Relaxed structures from a DFT study of Re on As's site in As2Se3 (P21/c)

They can include metastable forms and reference structures, such as a clean host or a free molecule. Learned potentials proposed many of the starting structures, and made any amorphous part.

A periodic cell (As23ReSe36, charge +4), relaxed in r2SCAN+rVV10 with forces of up to 0.23 eV/Å left:
60
Lattice="0 9.9959 0 0.1042 0 12.0943 12.9675 0 0.0064" pbc="T T T"
As 3.742 6.756 0.133
As 12.472 6.819 0.132
As 8.12 6.857 0.15
Se 4.37 8.78 1.23
Se 0.08 8.851 1.228
Se 8.758 8.878 1.253
Se 10.486 2.164 1.397
Se 1.964 2.003 1.463
Se 6.421 2.059 1.621
Se 2.213 5.909 1.845
Se 6.594 5.901 1.823
Se 10.852 5.926 1.766
As 10.349 8.019 2.849
As 1.658 8.018 2.875
As 5.959 7.968 2.884
As 8.998 3.081 3.009
As 0.588 3.079 3.139
As 4.911 3.018 3.341
Se 4.348 0.827 4.19
Se 12.354 1.17 4.154
Se 9.04 1.033 4.358
Se 10.876 4.461 4.622
Se 4.603 6.901 4.603
Se 0.265 6.963 4.575
Se 8.92 7.018 4.597
Se 2.088 3.656 4.919
Se 6.524 3.728 4.998
Re 10.88 2.439 5.61
As 2.752 1.538 5.869
As 7.185 1.639 5.97
As 1.687 8.133 6.181
As 6.026 8.105 6.192
As 10.383 8.186 6.208
Se 8.962 2.729 7.21
Se 12.349 2.819 7.349
Se 2.318 6.104 7.276
Se 6.701 6.108 7.321
Se 10.952 6.119 7.279
Se 4.102 2.814 7.483
Se 0.151 9.05 7.85
Se 4.485 9.023 7.869
Se 8.869 9.063 7.909
As 3.875 6.941 8.93
As 12.601 6.969 8.924
As 8.245 6.984 8.959
As 2.897 1.81 9.303
As 6.833 1.965 9.433
As 11.094 1.877 9.462
Se 10.775 4.146 10.23
Se 2.328 3.916 10.283
Se 6.45 4.186 10.308
Se 2.476 8.006 10.626
Se 6.809 8.034 10.635
Se 11.163 7.991 10.603
Se 4.87 1.136 10.789
Se 12.859 1.165 10.906
Se 8.583 1.255 10.989
As 0.668 3.21 11.926
As 9.181 3.443 11.9
As 5.077 3.267 12.094

A periodic cell (As23ReSe36, charge +2), relaxed in r2SCAN+rVV10 with forces of up to 0.26 eV/Å left:
60
Lattice="0 9.9959 0 0.1042 0 12.0943 12.9675 0 0.0064" pbc="T T T"
As 3.77 6.76 0.16
As 8.145 6.85 0.17
As 12.477 6.826 0.152
Se 4.428 8.797 1.219
Se 0.127 8.873 1.218
Se 8.777 8.899 1.22
Se 10.532 2.159 1.35
Se 2.015 2.055 1.458
Se 6.295 2.089 1.536
Se 10.879 5.986 1.801
Se 2.244 5.939 1.876
Se 6.632 5.931 1.868
As 5.992 8.017 2.894
As 1.674 8.054 2.89
As 10.373 8.103 2.852
As 9.075 3.073 2.988
As 0.575 3.057 3.188
As 4.866 3.077 3.288
Se 4.28 0.899 4.149
Se 12.35 1.155 4.079
Se 9.006 1.018 4.349
Se 10.692 4.378 4.591
Se 0.266 7.006 4.586
Se 4.626 6.955 4.613
Se 8.931 7.164 4.603
Se 2.08 3.745 4.918
Se 6.525 3.719 4.95
Re 10.757 2.368 5.613
As 7.104 1.62 5.928
As 2.745 1.653 5.876
As 1.679 8.184 6.199
As 6.041 8.154 6.213
As 10.399 8.248 6.255
Se 12.401 2.455 7.292
Se 8.885 2.578 7.274
Se 2.346 6.141 7.257
Se 6.709 6.13 7.3
Se 10.966 6.146 7.264
Se 4.158 2.876 7.478
Se 0.17 9.012 7.924
Se 4.503 9.045 7.903
Se 8.857 9.06 7.967
As 3.896 6.948 8.932
As 12.586 6.902 8.935
As 8.256 6.954 8.965
As 2.841 1.903 9.251
As 6.832 1.875 9.425
As 11.22 1.868 9.4
Se 2.271 4.026 10.219
Se 6.471 4.126 10.218
Se 10.768 4.099 10.175
Se 2.494 7.989 10.64
Se 6.82 8.008 10.644
Se 11.184 7.99 10.616
Se 4.62 1.194 10.85
Se 12.97 1.205 10.928
Se 8.516 1.243 10.99
As 0.703 3.261 11.929
As 9.165 3.414 11.855
As 4.997 3.314 12.015

A periodic cell (As23ReSe36, charge +2, atomic moments summing to 1.7 μB), relaxed in r2SCAN+rVV10 with forces of up to 0.17 eV/Å left:
60
Lattice="0 9.9959 0 0.1042 0 12.0943 12.9675 0 0.0064" pbc="T T T"
As 4.92 3.323 0.016
As 12.397 6.832 0.12
As 3.675 6.79 0.157
As 8.084 6.818 0.172
Se 4.355 8.806 1.236
Se 12.976 8.86 1.244
Se 10.595 2.168 1.282
Se 8.691 8.853 1.256
Se 2.099 2.064 1.459
Se 6.317 2.046 1.572
Se 10.824 5.929 1.776
Se 2.155 5.937 1.872
Se 6.535 5.902 1.853
As 9.196 3.215 2.915
As 1.582 8.043 2.893
As 5.909 7.983 2.903
As 10.271 8 2.883
As 0.61 2.958 3.197
As 4.993 3.069 3.379
Se 4.309 0.909 4.227
Se 12.645 0.942 4.248
Se 9.182 1.066 4.155
Se 10.923 4.131 4.52
Se 4.536 6.94 4.625
Se 0.196 6.995 4.605
Se 8.863 6.979 4.605
Se 2.083 3.773 4.9
Se 6.697 3.668 5.013
Re 11.03 2.149 5.686
As 7.366 1.514 5.8
As 2.753 1.705 5.914
As 5.97 8.14 6.211
As 1.588 8.222 6.202
As 10.284 8.161 6.229
Se 9.12 2.356 7.263
Se 6.555 6.111 7.325
Se 10.935 6.105 7.265
Se 2.272 6.194 7.276
Se 12.607 2.796 7.434
Se 4.166 2.97 7.478
Se 13.014 9.048 7.907
Se 4.44 9.101 7.887
Se 8.767 8.988 7.956
As 12.495 6.935 8.937
As 3.826 7.016 8.944
As 8.161 6.886 8.958
As 2.849 1.99 9.239
As 11.353 1.89 9.366
As 6.778 1.951 9.447
Se 10.771 4.094 10.149
Se 2.337 4.089 10.274
Se 6.466 4.188 10.305
Se 6.77 7.981 10.649
Se 11.08 8.01 10.619
Se 2.417 8.056 10.652
Se 4.683 1.236 10.798
Se 0.095 1.253 10.934
Se 8.483 1.212 10.956
As 9.198 3.358 11.828
As 0.761 3.305 11.969

A periodic cell (As23ReSe36), relaxed in r2SCAN+rVV10 with forces of up to 0.29 eV/Å left:
60
Lattice="0 9.9959 0 0.1042 0 12.0943 12.9675 0 0.0064" pbc="T T T"
As 3.853 6.699 0.203
As 12.513 6.748 0.23
As 8.203 6.771 0.203
Se 0.276 8.82 1.184
Se 4.508 8.789 1.175
Se 8.818 8.874 1.167
Se 10.518 2.166 1.403
Se 1.878 2.09 1.499
Se 6.189 2.092 1.46
Se 2.328 5.907 1.935
Se 6.707 5.944 1.942
Se 10.968 6.013 1.985
As 10.47 8.22 2.824
As 1.787 8.046 2.914
As 6.061 8.066 2.882
As 9.18 3.318 3.102
As 0.355 3.047 3.157
As 4.782 3.093 3.193
Se 12.635 0.771 4.125
Se 4.198 0.946 4.132
Se 8.826 1.105 4.22
Se 4.662 7.009 4.589
Se 0.308 7.135 4.63
Se 9.126 7.496 4.688
Se 1.864 3.726 4.895
Se 10.698 3.687 4.919
Se 6.416 3.814 4.864
Re 10.942 1.268 5.62
As 2.667 1.689 5.874
As 7.043 1.753 5.863
As 6.059 8.217 6.212
As 1.808 8.236 6.252
As 10.382 8.951 6.313
Se 11.094 6.661 7.111
Se 2.45 6.129 7.202
Se 6.76 6.165 7.228
Se 12.274 2.429 7.332
Se 8.533 2.787 7.491
Se 4.093 2.896 7.451
Se 4.555 9.013 7.958
Se 8.676 9.191 8.04
Se 0.492 9.05 8.119
As 3.981 6.874 8.926
As 12.624 6.919 8.928
As 8.317 6.962 8.902
As 2.685 1.948 9.221
As 6.968 1.899 9.233
As 11.264 1.588 9.364
Se 10.75 3.863 10.059
Se 6.4 4.068 10.141
Se 2.114 4.083 10.176
Se 2.563 7.877 10.654
Se 6.862 7.888 10.654
Se 11.233 7.924 10.676
Se 4.255 1.172 10.902
Se 13.032 1.114 10.953
Se 8.434 1.195 11
As 0.599 3.241 11.903
As 4.896 3.261 11.898
As 9.213 3.308 11.855

A periodic cell (As23ReSe36, atomic moments summing to 1.7 μB), relaxed in r2SCAN+rVV10 with forces of up to 0.16 eV/Å left:
60
Lattice="0 9.9959 0 0.1042 0 12.0943 12.9675 0 0.0064" pbc="T T T"
As 3.837 6.697 0.222
As 12.509 6.745 0.234
As 8.243 6.773 0.236
Se 0.254 8.828 1.18
Se 4.503 8.789 1.181
Se 8.839 8.894 1.168
Se 6.206 2.093 1.448
Se 10.522 2.208 1.394
Se 1.847 2.093 1.516
Se 2.317 5.925 1.968
Se 6.744 5.965 1.979
Se 10.968 6.034 2.006
As 10.498 8.259 2.826
As 1.754 8.071 2.925
As 6.064 8.091 2.889
As 9.125 3.318 3.07
As 0.326 3.011 3.223
As 4.779 3.094 3.173
Se 12.568 0.845 4.131
Se 4.192 0.945 4.106
Se 8.788 1.079 4.127
Se 4.676 7.027 4.603
Se 0.276 7.146 4.636
Se 9.113 7.527 4.687
Se 1.893 3.75 4.903
Se 6.393 3.791 4.867
Se 10.627 3.756 4.897
Re 10.801 1.405 5.728
As 7.048 1.688 5.781
As 2.659 1.696 5.857
As 6.069 8.216 6.234
As 1.763 8.254 6.263
As 10.332 8.886 6.341
Se 11.071 6.567 7.143
Se 2.426 6.143 7.205
Se 6.786 6.16 7.238
Se 12.433 2.376 7.33
Se 8.65 2.668 7.364
Se 4.09 2.885 7.454
Se 4.561 8.998 7.978
Se 0.414 9.036 8.114
Se 8.705 9.149 8.096
As 3.96 6.861 8.931
As 8.342 6.909 8.937
As 12.609 6.877 8.931
As 7.048 1.835 9.196
As 2.711 1.919 9.229
As 11.262 1.699 9.325
Se 10.742 3.953 10.048
Se 6.464 4.025 10.07
Se 2.132 4.052 10.19
Se 6.881 7.85 10.676
Se 2.554 7.871 10.665
Se 11.227 7.91 10.681
Se 4.321 1.163 10.883
Se 12.97 1.143 10.959
Se 8.495 1.205 10.987
As 9.209 3.35 11.838
As 0.59 3.252 11.908
As 4.958 3.26 11.855

A periodic cell (As23ReSe36, charge -2), relaxed in r2SCAN+rVV10:
60
Lattice="0 9.9959 0 0.1042 0 12.0943 12.9675 0 0.0064" pbc="T T T"
As 3.802 6.676 0.266
As 8.178 6.737 0.257
As 12.45 6.756 0.265
Se 0.226 8.836 1.196
Se 4.481 8.764 1.218
Se 8.696 8.872 1.201
Se 10.62 2.22 1.34
Se 6.228 2.066 1.415
Se 1.903 2.154 1.484
Se 2.258 5.945 2.006
Se 6.685 5.925 2.015
Se 10.92 6.098 2.058
As 10.409 8.334 2.849
As 6.019 8.048 2.945
As 9.24 3.331 3.034
As 1.685 8.1 2.972
As 4.766 3.054 3.129
As 0.337 3.088 3.196
Se 4.153 0.911 4.049
Se 12.519 0.954 4.035
Se 8.909 1.107 4.082
Se 4.617 6.988 4.647
Se 0.192 7.206 4.689
Se 6.382 3.722 4.826
Se 9.146 7.656 4.768
Se 1.965 3.786 4.863
Se 10.671 3.855 4.869
As 7.101 1.613 5.68
Re 10.82 1.471 5.806
As 2.611 1.693 5.801
As 6.061 8.16 6.267
As 1.699 8.288 6.321
As 10.391 9.167 6.35
Se 8.83 2.593 7.148
Se 2.356 6.15 7.236
Se 11.052 6.503 7.216
Se 12.604 2.274 7.277
Se 6.735 6.089 7.263
Se 4.103 2.8 7.425
Se 4.553 8.962 8.011
Se 8.581 9.138 8.071
Se 0.396 9.029 8.193
As 3.923 6.824 8.947
As 8.318 6.911 8.922
As 12.551 6.814 8.955
As 7.219 1.785 9.102
As 11.388 1.699 9.238
As 2.734 1.861 9.213
Se 6.564 3.964 10.015
Se 10.809 3.96 9.96
Se 2.198 4.024 10.14
Se 2.537 7.844 10.695
Se 6.816 7.782 10.702
Se 11.174 7.899 10.715
Se 4.372 1.119 10.846
Se 8.617 1.184 10.93
Se 13.028 1.16 10.981
As 5.03 3.212 11.785
As 9.305 3.341 11.768
As 0.651 3.277 11.886

A periodic cell (As23ReSe36, charge -1, atomic moments summing to 0.9 μB), relaxed in r2SCAN+rVV10 with forces of up to 0.29 eV/Å left:
60
Lattice="0 9.9959 0 0.1042 0 12.0943 12.9675 0 0.0064" pbc="T T T"
As 3.831 6.679 0.242
As 8.204 6.741 0.246
As 12.496 6.752 0.254
Se 0.257 8.833 1.19
Se 4.508 8.77 1.196
Se 8.779 8.868 1.182
Se 6.205 2.057 1.439
Se 10.562 2.186 1.383
Se 1.824 2.113 1.521
Se 2.294 5.922 1.978
Se 6.715 5.926 1.995
Se 10.959 6.051 2.03
As 10.463 8.277 2.84
As 1.75 8.079 2.938
As 6.051 8.055 2.914
As 9.168 3.325 3.06
As 0.287 3.082 3.201
As 4.762 3.053 3.159
Se 4.153 0.918 4.104
Se 12.536 0.887 4.113
Se 8.819 1.085 4.104
Se 4.64 6.996 4.61
Se 0.265 7.179 4.655
Se 9.132 7.571 4.716
Se 6.371 3.77 4.85
Se 1.894 3.773 4.869
Se 10.608 3.778 4.91
Re 10.798 1.37 5.751
As 2.595 1.705 5.834
As 7.083 1.678 5.753
As 6.063 8.178 6.237
As 1.768 8.267 6.286
As 10.341 9.071 6.34
Se 11.066 6.664 7.147
Se 2.406 6.139 7.217
Se 12.493 2.398 7.323
Se 8.7 2.672 7.319
Se 6.735 6.117 7.255
Se 4.059 2.849 7.438
Se 4.56 8.975 7.987
Se 8.591 9.143 8.069
Se 0.458 9.05 8.156
As 3.953 6.839 8.94
As 8.302 6.914 8.931
As 12.591 6.887 8.938
As 7.115 1.817 9.157
As 2.687 1.9 9.225
As 11.332 1.659 9.268
Se 10.77 3.914 10.004
Se 6.491 3.996 10.065
Se 2.136 4.042 10.178
Se 6.839 7.817 10.699
Se 2.556 7.854 10.682
Se 11.212 7.91 10.7
Se 4.314 1.136 10.865
Se 12.997 1.134 10.969
Se 8.541 1.181 10.96
As 4.974 3.224 11.833
As 9.258 3.321 11.815
As 0.588 3.255 11.904

A periodic cell (As23ReSe36, charge +1, atomic moments summing to 0.8 μB), relaxed in r2SCAN+rVV10 with forces of up to 0.29 eV/Å left:
60
Lattice="0 9.9959 0 0.1042 0 12.0943 12.9675 0 0.0064" pbc="T T T"
As 3.845 6.696 0.204
As 8.226 6.79 0.212
As 12.53 6.774 0.228
Se 0.284 8.845 1.191
Se 4.501 8.787 1.172
Se 8.839 8.895 1.174
Se 10.501 2.201 1.394
Se 1.883 2.112 1.483
Se 6.196 2.104 1.46
Se 2.324 5.908 1.947
Se 6.729 5.967 1.948
Se 10.982 6.026 1.98
As 10.488 8.227 2.821
As 1.798 8.048 2.917
As 6.057 8.083 2.882
As 9.154 3.331 3.079
As 0.369 2.988 3.169
As 4.79 3.109 3.189
Se 12.64 0.753 4.137
Se 4.208 0.951 4.108
Se 8.835 1.126 4.222
Se 4.67 7.012 4.592
Se 0.314 7.126 4.626
Se 9.112 7.471 4.675
Se 1.832 3.698 4.927
Se 10.728 3.688 4.889
Se 6.419 3.816 4.87
Re 10.935 1.325 5.623
As 2.704 1.669 5.874
As 7.021 1.743 5.85
As 6.053 8.221 6.217
As 1.812 8.224 6.251
As 10.357 8.806 6.332
Se 11.104 6.584 7.132
Se 2.44 6.118 7.204
Se 6.785 6.173 7.226
Se 12.25 2.448 7.335
Se 8.531 2.756 7.476
Se 4.107 2.898 7.452
Se 4.55 9.004 7.964
Se 0.466 9.048 8.096
Se 8.718 9.176 8.066
As 3.974 6.863 8.927
As 8.326 6.941 8.922
As 12.643 6.923 8.943
As 2.698 1.944 9.218
As 6.956 1.882 9.233
As 11.205 1.619 9.391
Se 10.719 3.9 10.061
Se 6.405 4.063 10.121
Se 2.107 4.078 10.17
Se 2.562 7.877 10.652
Se 6.874 7.888 10.655
Se 11.241 7.939 10.675
Se 12.994 1.129 10.944
Se 4.269 1.181 10.903
Se 8.428 1.194 11.002
As 9.171 3.329 11.845
As 0.575 3.261 11.881
As 4.909 3.278 11.894

A periodic cell (As23ReSe36, charge +1, atomic moments summing to 2.5 μB), relaxed in r2SCAN+rVV10 with forces of up to 0.16 eV/Å left:
60
Lattice="0 9.9959 0 0.1042 0 12.0943 12.9675 0 0.0064" pbc="T T T"
As 3.847 6.703 0.216
As 12.521 6.736 0.226
As 8.231 6.78 0.216
Se 0.237 8.822 1.18
Se 4.507 8.791 1.182
Se 8.854 8.882 1.175
Se 10.515 2.233 1.387
Se 1.892 2.093 1.483
Se 6.199 2.112 1.458
Se 2.329 5.926 1.958
Se 6.732 5.976 1.964
Se 10.97 6.018 1.977
As 10.484 8.215 2.841
As 1.762 8.076 2.905
As 6.061 8.096 2.896
As 9.104 3.245 3.073
As 0.39 3.044 3.177
As 4.768 3.108 3.169
Se 4.187 0.956 4.1
Se 12.512 0.955 4.125
Se 8.805 1.05 4.208
Se 4.68 7.032 4.611
Se 0.302 7.12 4.615
Se 9.08 7.382 4.661
Se 10.624 3.883 4.847
Se 1.927 3.773 4.887
Se 6.378 3.808 4.87
Re 10.835 1.673 5.734
As 2.661 1.706 5.848
As 7 1.722 5.821
As 6.07 8.212 6.245
As 1.764 8.225 6.255
As 10.412 8.575 6.344
Se 2.418 6.124 7.22
Se 6.794 6.151 7.235
Se 11.089 6.392 7.16
Se 12.453 2.481 7.379
Se 8.601 2.723 7.392
Se 4.085 2.876 7.468
Se 4.564 8.992 7.985
Se 0.332 9.021 8.05
Se 8.827 9.095 8.085
As 3.966 6.852 8.931
As 8.317 6.894 8.954
As 12.638 6.882 8.952
As 7.019 1.842 9.23
As 2.714 1.886 9.229
As 11.228 1.746 9.339
Se 6.448 4.038 10.083
Se 10.728 3.997 10.076
Se 2.127 4.025 10.173
Se 2.564 7.872 10.656
Se 6.871 7.878 10.668
Se 11.237 7.902 10.672
Se 4.333 1.163 10.892
Se 8.5 1.207 10.993
Se 12.93 1.156 10.956
As 9.172 3.366 11.835
As 0.599 3.26 11.9
As 4.948 3.266 11.865

A periodic cell (As23ReSe36, charge +3, atomic moments summing to 0.8 μB), relaxed in r2SCAN+rVV10 with forces of up to 0.13 eV/Å left:
60
Lattice="0 9.9959 0 0.1042 0 12.0943 12.9675 0 0.0064" pbc="T T T"
As 3.744 6.762 0.14
As 12.466 6.822 0.135
As 8.125 6.857 0.15
Se 4.386 8.787 1.227
Se 0.092 8.856 1.226
Se 8.763 8.881 1.242
Se 10.494 2.144 1.365
Se 1.99 2.021 1.468
Se 6.374 2.067 1.603
Se 6.601 5.916 1.831
Se 10.855 5.941 1.772
Se 2.216 5.923 1.852
As 1.659 8.031 2.883
As 5.964 7.987 2.888
As 10.35 8.036 2.854
As 9.026 3.072 2.975
As 0.576 3.058 3.164
As 4.89 3.045 3.325
Se 4.322 0.866 4.201
Se 12.4 1.142 4.161
Se 9.026 1.029 4.345
Se 10.845 4.409 4.609
Se 4.608 6.922 4.61
Se 0.26 6.976 4.579
Se 8.92 7.044 4.596
Se 2.091 3.71 4.906
Se 6.524 3.747 4.98
Re 10.816 2.398 5.611
As 2.736 1.61 5.883
As 7.171 1.666 5.955
As 6.023 8.13 6.202
As 1.673 8.157 6.188
As 10.381 8.199 6.219
Se 12.412 2.607 7.346
Se 8.949 2.686 7.26
Se 2.322 6.123 7.266
Se 6.698 6.126 7.318
Se 10.95 6.125 7.277
Se 4.125 2.865 7.483
Se 0.142 9.027 7.878
Se 4.479 9.042 7.881
Se 8.863 9.073 7.92
As 12.586 6.933 8.929
As 3.875 6.951 8.929
As 8.247 6.987 8.959
As 2.871 1.866 9.278
As 11.188 1.877 9.402
As 6.802 1.92 9.451
Se 10.778 4.114 10.195
Se 2.321 3.977 10.267
Se 6.449 4.17 10.279
Se 2.474 8.006 10.63
Se 6.807 8.036 10.634
Se 11.167 7.995 10.607
Se 4.756 1.174 10.822
Se 12.935 1.192 10.91
Se 8.515 1.245 11.002
As 0.695 3.235 11.93
As 9.168 3.422 11.859
As 5.053 3.3 12.08

A periodic cell (As23ReSe36, charge +4), relaxed in r2SCAN+rVV10 with forces of up to 0.19 eV/Å left:
60
Lattice="0 9.9959 0 0.1042 0 12.0943 12.9675 0 0.0064" pbc="T T T"
As 8.974 3.102 0.073
As 8.131 6.736 0.182
As 3.756 6.833 0.174
As 12.503 6.829 0.22
Se 8.771 8.771 1.215
Se 4.437 8.856 1.246
Se 1.863 2.099 1.295
Se 0.044 8.904 1.258
Se 6.393 2.121 1.406
Se 10.512 2.057 1.513
Se 6.554 5.909 1.878
Se 10.952 5.904 1.893
Se 2.23 6.013 1.889
As 6.003 8.016 2.901
As 10.349 8.002 2.903
As 1.651 8.11 2.915
As 0.554 3.071 3.147
As 4.992 3.211 3.154
As 9.028 3.15 3.271
Se 8.44 0.889 3.989
Se 12.998 0.93 4.144
Se 4.611 0.979 4.215
Se 0.286 7.031 4.628
Se 4.599 6.983 4.617
Se 8.955 6.957 4.63
Se 2.248 3.807 4.749
Se 6.506 3.802 4.931
Se 10.712 3.757 4.894
As 6.755 1.46 5.593
As 11.251 1.557 5.7
As 2.805 1.776 5.846
As 6.052 8.136 6.21
As 10.393 8.121 6.235
As 1.688 8.234 6.239
Se 6.696 6.117 7.314
Se 11.066 6.101 7.337
Se 2.348 6.183 7.278
Se 4.159 2.939 7.494
Se 12.433 2.498 7.667
Se 8.99 2.789 7.657
Se 8.83 9.026 7.909
Se 4.561 9.065 7.915
Se 0.166 9.08 7.954
As 3.886 6.992 8.961
As 8.26 6.953 8.965
As 12.633 6.967 8.981
As 2.897 1.775 9.21
As 6.979 1.984 9.208
Re 10.682 2.535 9.335
Se 2.162 3.867 10.129
Se 6.594 4.135 10.177
Se 10.566 4.516 10.425
Se 8.956 1.179 10.624
Se 4.823 1.14 10.694
Se 11.166 7.949 10.676
Se 6.85 7.959 10.678
Se 2.479 8.057 10.657
Se 12.323 1.36 10.78
As 0.545 3.262 11.825
As 5.055 3.279 11.873

A periodic cell (As23ReSe36, charge +2), relaxed in r2SCAN+rVV10 with forces of up to 0.16 eV/Å left:
60
Lattice="0 9.9959 0 0.1042 0 12.0943 12.9675 0 0.0064" pbc="T T T"
As 3.792 6.8 0.146
As 8.123 6.803 0.133
As 12.506 6.824 0.158
Se 4.456 8.841 1.202
Se 8.781 8.846 1.17
Se 0.14 8.891 1.171
Se 6.28 2.001 1.486
Se 1.888 2.116 1.486
Se 10.612 1.978 1.591
Se 6.609 5.927 1.833
Se 10.958 5.96 1.844
Se 2.267 5.988 1.869
As 10.369 8.063 2.842
As 6.006 8.02 2.87
As 1.693 8.107 2.867
As 4.852 3.034 3.217
As 0.514 3.112 3.242
As 9.068 3.107 3.224
Se 8.536 0.912 4.124
Se 4.29 0.903 4.224
Se 12.859 0.954 4.182
Se 0.295 7.043 4.568
Se 4.603 6.979 4.573
Se 8.987 6.988 4.556
Se 2.131 3.817 4.9
Se 6.447 3.805 4.868
Se 10.617 3.806 4.929
As 11.137 1.606 5.747
As 2.747 1.742 5.921
As 7.042 1.692 5.856
As 10.426 8.126 6.177
As 1.699 8.232 6.196
As 6.013 8.187 6.173
Se 2.348 6.186 7.249
Se 11.049 6.11 7.299
Se 6.682 6.157 7.253
Se 8.51 2.914 7.504
Se 12.501 2.637 7.608
Se 4.154 2.913 7.555
Se 8.834 9.053 7.811
Se 0.18 9.078 7.915
Se 4.524 9.073 7.891
As 3.911 6.98 8.921
As 8.227 6.995 8.91
As 12.636 6.967 8.939
As 7.08 1.866 9.136
As 2.705 2.012 9.295
Re 11.056 2.427 9.459
Se 6.649 3.931 10.244
Se 2.214 4.169 10.264
Se 9.227 1.077 10.391
Se 10.451 4.4 10.469
Se 2.507 8.026 10.622
Se 6.836 8.03 10.624
Se 11.197 7.987 10.626
Se 12.595 1.503 10.939
Se 4.255 1.185 10.953
As 5.023 3.227 11.942
As 0.715 3.439 11.994
As 9.229 2.883 12.091

A periodic cell (As23ReSe36, charge +2, atomic moments summing to 1.7 μB), relaxed in r2SCAN+rVV10 with forces of up to 0.25 eV/Å left:
60
Lattice="0 9.9959 0 0.1042 0 12.0943 12.9675 0 0.0064" pbc="T T T"
As 3.784 6.79 0.138
As 8.124 6.783 0.13
As 12.504 6.815 0.156
Se 4.447 8.821 1.207
Se 8.78 8.821 1.177
Se 0.133 8.884 1.173
Se 6.281 1.985 1.479
Se 1.895 2.113 1.481
Se 10.608 2.057 1.529
Se 6.605 5.918 1.83
Se 10.96 5.955 1.849
Se 2.257 5.966 1.861
As 6.004 8.007 2.871
As 1.686 8.085 2.866
As 10.377 8.059 2.851
As 4.87 3.034 3.214
As 9.047 3.116 3.178
As 0.522 3.091 3.264
Se 8.516 0.92 4.08
Se 4.322 0.906 4.236
Se 12.866 0.93 4.166
Se 0.293 7.019 4.57
Se 4.599 6.973 4.572
Se 8.983 6.995 4.565
Se 2.153 3.8 4.902
Se 6.459 3.81 4.873
Se 10.604 3.812 4.887
As 11.116 1.616 5.696
As 2.783 1.734 5.94
As 7.066 1.697 5.85
As 10.426 8.125 6.186
As 1.699 8.218 6.19
As 6.006 8.181 6.174
Se 2.353 6.169 7.244
Se 11.045 6.101 7.297
Se 6.681 6.16 7.26
Se 8.548 2.932 7.51
Se 12.481 2.546 7.566
Se 4.192 2.93 7.572
Se 8.83 9.058 7.82
Se 0.182 9.05 7.914
Se 4.519 9.072 7.89
As 12.633 6.941 8.941
As 3.905 6.974 8.914
As 8.233 6.991 8.911
As 7.106 1.872 9.148
As 2.749 1.971 9.293
Re 11.053 2.321 9.442
Se 6.638 3.937 10.245
Se 2.186 4.124 10.254
Se 10.496 4.374 10.405
Se 9.187 1.056 10.461
Se 2.5 8.018 10.618
Se 6.832 8.015 10.627
Se 11.2 7.976 10.626
Se 12.675 1.437 10.907
Se 4.297 1.155 10.953
As 5.014 3.213 11.944
As 9.196 2.96 12.044
As 0.693 3.429 12.02

A periodic cell (As23ReSe36), relaxed in r2SCAN+rVV10:
60
Lattice="0 9.9959 0 0.1042 0 12.0943 12.9675 0 0.0064" pbc="T T T"
As 3.723 6.784 0.148
As 8.062 6.755 0.135
As 12.384 6.721 0.154
Se 0.01 8.808 1.164
Se 4.385 8.836 1.188
Se 8.707 8.821 1.155
Se 1.995 2 1.439
Se 6.281 1.961 1.469
Se 10.66 1.989 1.524
Se 6.527 5.921 1.842
Se 10.847 5.897 1.874
Se 2.207 5.968 1.872
As 10.26 8.029 2.844
As 5.945 8.035 2.856
As 1.596 8.095 2.851
As 0.601 2.994 3.172
As 4.887 3.008 3.189
As 9.228 2.977 3.21
Se 8.57 0.848 4.169
Se 0.074 0.858 4.164
Se 4.29 0.904 4.228
Se 0.226 7.03 4.573
Se 4.536 7.01 4.567
Se 8.873 6.972 4.564
Se 2.18 3.831 4.829
Se 6.477 3.792 4.833
Se 10.76 3.683 4.93
As 11.467 1.608 5.911
As 7.104 1.728 5.881
As 2.756 1.796 5.921
As 1.615 8.223 6.203
As 5.952 8.196 6.184
As 10.281 8.176 6.167
Se 6.581 6.148 7.248
Se 10.93 6.131 7.229
Se 2.277 6.173 7.242
Se 4.205 2.973 7.526
Se 8.573 2.966 7.456
Se 12.637 2.997 7.548
Se 0.087 9.047 7.937
Se 8.753 9.041 7.866
Se 4.448 9.074 7.899
As 8.162 6.937 8.904
As 12.476 6.911 8.921
As 3.832 6.971 8.92
As 7.266 1.946 9.198
As 2.77 2.036 9.243
Re 11.334 2.01 9.31
Se 6.685 4.002 10.276
Se 2.223 4.138 10.313
Se 10.935 4.089 10.399
Se 9.286 1.278 10.547
Se 11.079 7.919 10.645
Se 2.424 7.994 10.628
Se 6.774 7.976 10.621
Se 12.882 1.213 10.746
Se 4.342 1.18 10.867
As 5.044 3.197 11.938
As 0.73 3.321 12.012
As 9.374 3.281 12.078

A periodic cell (As23ReSe36, atomic moments summing to 1.8 μB), relaxed in r2SCAN+rVV10 with forces of up to 0.27 eV/Å left:
60
Lattice="0 9.9959 0 0.1042 0 12.0943 12.9675 0 0.0064" pbc="T T T"
As 9.253 3.309 0.016
As 3.704 6.738 0.14
As 8.106 6.763 0.132
As 12.448 6.76 0.141
Se 0.034 8.868 1.111
Se 4.399 8.787 1.17
Se 8.771 8.81 1.161
Se 1.782 1.951 1.304
Se 6.31 1.948 1.46
Se 10.655 2.014 1.535
Se 6.588 5.923 1.847
Se 2.151 5.971 1.841
Se 10.914 5.91 1.862
As 5.969 8.024 2.844
As 10.355 8.049 2.838
As 1.584 8.135 2.828
As 0.478 2.845 3.193
As 4.96 2.953 3.261
As 9.248 2.987 3.304
Se 13.001 0.749 4.213
Se 4.394 0.849 4.295
Se 8.668 0.84 4.263
Se 0.235 7.033 4.547
Se 4.598 6.98 4.574
Se 8.954 7.039 4.577
Se 2.192 3.749 4.712
Se 6.532 3.76 4.923
Se 10.754 3.732 5.014
As 2.727 1.743 5.878
As 7.2 1.686 5.955
As 1.664 8.224 6.145
As 6 8.195 6.177
As 10.366 8.255 6.173
As 11.502 1.793 6.284
Se 2.317 6.154 7.18
Se 6.7 6.17 7.248
Se 11.001 6.208 7.223
Se 4.126 2.946 7.52
Se 12.828 3.148 7.645
Se 8.629 3.043 7.651
Se 4.487 9.032 7.893
Se 0.211 9.075 7.904
Se 8.821 9.112 7.882
As 3.855 6.92 8.88
As 8.248 6.999 8.914
As 12.558 6.963 8.916
Re 10.883 2.248 8.99
As 2.722 1.954 9.245
As 7.101 2.018 9.298
Se 2.097 4.05 10.254
Se 6.536 4.083 10.349
Se 10.73 4.263 10.323
Se 9.095 1.338 10.637
Se 12.487 1.279 10.628
Se 2.459 7.97 10.589
Se 6.813 7.99 10.623
Se 11.131 7.956 10.614
Se 4.344 1.165 10.886
As 0.467 3.183 11.85
As 4.955 3.182 12.014
